{"formula": "PbSi4C", "sg": "Imm2", "case": "-1.2% uniaxial strain along [010]", "xc": "r2SCAN+SOC", "density of states N(E) averaged over approximately EF ± 0.2 eV [states/eV per atom]": 0.249, "strain energy per atom [meV atom⁻¹]": 1.157, "uniaxial stress σ (positive in tension) [GPa]": -1.641}
{"formula": "Nb2MoZn", "sg": "P4/mmm", "case": "-2.25% uniaxial strain along [110], other dimensions held", "xc": "HSE06", "calculated band gap Eg [eV]": 0.00}
{"formula": "LiYS2", "sg": "P-3m1", "xc": "HSE06+BSE", "EB of the lowest-lying direct exciton [eV]": 0.362, "BSE refractive index at 589 nm": 2.686}
{"formula": "SrSiO3", "sg": "P212121", "xc": "PBEsol", "B0 [GPa]": 61, "lab value": "SrSiO3 (Pm-3m): bulk modulus = 211 GPa (diamond-anvil cell P-V data)"}
{"formula": "Ca2Sb2O7", "sg": "C2/m", "xc": "r2SCAN+D3(BJ)", "average high-frequency dielectric constant": 3.114, "direction-averaged n(0)": 1.765}
{"formula": "Zr2NbIn", "sg": "P4/mmm", "xc": "r2SCAN", "formation energy [eV per atom]": -0.23}
{"formula": "InAlBSb3", "sg": "Pmn21", "xc": "HSE06", "calculated band gap Eg [eV]": 0.72}
{"formula": "YNiGa", "sg": "P-6m2", "xc": "r2SCAN", "calculated band gap Eg [eV]": 0.00}
{"formula": "SrPtGe3", "sg": "Fmm2", "xc": "PBEsol", "density of states N(E) averaged over approximately EF ± 0.4 eV [states/eV per atom]": 0.318}
{"formula": "Co2Ni3Ag", "sg": "P4/mmm", "case": "-0.75% biaxial strain in the (001) plane", "xc": "r2SCAN", "out-of-plane strain ε⊥ for the (001) orientation [%]": 0.967}
{"formula": "AuCuHgSnS4", "sg": "I-4", "xc": "HSE06", "me* [m0]": 0.07}
{"formula": "BeCdSnSiP4", "sg": "I-4", "xc": "LDA", "me* [m0]": 0.30}
{"formula": "hexagonal delafossite YCuO2", "case": "-1% biaxial strain in the (0001) plane", "xc": "r2SCAN", "remark": "without LO-TO splitting", "maximum zone-center phonon frequency (no LO-TO splitting) [cm-1]": 735}
{"formula": "TiWSi4", "sg": "F222", "xc": "r2SCAN", "average volume per atom [Å^3/atom]": 13.7}
{"formula": "LiTiRhPb", "sg": "F-43m", "case": "+0.5% uniaxial strain along [001]", "xc": "r2SCAN", "calculated direct band gap [eV]": 1.522}
{"formula": "RuIrPbO6", "sg": "P312", "case": "at 8 GPa", "xc": "r2SCAN", "net magnetization [μB per atom]": 0.11}
{"formula": "Ti4GePN2", "sg": "P-6m2", "xc": "PBEsol", "intrinsic resistivity at 300 K [μΩ·cm]": 19.9}
{"formula": "SrPd2Al3", "sg": "P6/mmm", "xc": "PET-MAD-S 1.6 (machine-learned potential)", "lowest q = 0 optical phonon frequency ν_opt (minus sign if imaginary) [cm-1]": 105.4}
{"formula": "In2AsSb", "sg": "R-3m", "xc": "PBEsol", "elastic stiffness coefficient c13 [GPa]": 51.55, "elastic stiffness coefficient c33 [GPa]": 86.48, "elastic stiffness coefficient c44 [GPa]": 36.73, "Poisson's ratio (Hill)": 0.332, "longitudinal wave velocity of the polycrystalline aggregate [km s⁻¹]": 3.652, "S-wave velocity of the polycrystalline material [km s⁻¹]": 1.832}
{"formula": "V6WO12", "sg": "R-3", "xc": "HSE06", "average volume per atom [Å^3/atom]": 10.1}
{"formula": "Li2Hg2PSb", "sg": "R3m", "case": "-1.5% uniaxial strain along [1-100]", "xc": "HSE06", "calculated band gap Eg [eV]": 0.00}
{"formula": "Nb2In", "sg": "I4/mmm", "xc": "PBEsol+SOC", "average volume per atom [Å^3/atom]": 18.8}
{"formula": "Pt2AgZn", "sg": "P4/mmm", "xc": "r2SCAN+D3(BJ)-ATM", "remark": "doubtful", "Fermi velocity averaged over the Fermi surface [10⁵ m/s]": 10.06}
{"formula": "HfTaCu", "sg": "P4/nmm", "xc": "AM05", "density of states N(E) averaged over approximately EF ± 0.2 eV [states/eV per atom]": 0.805}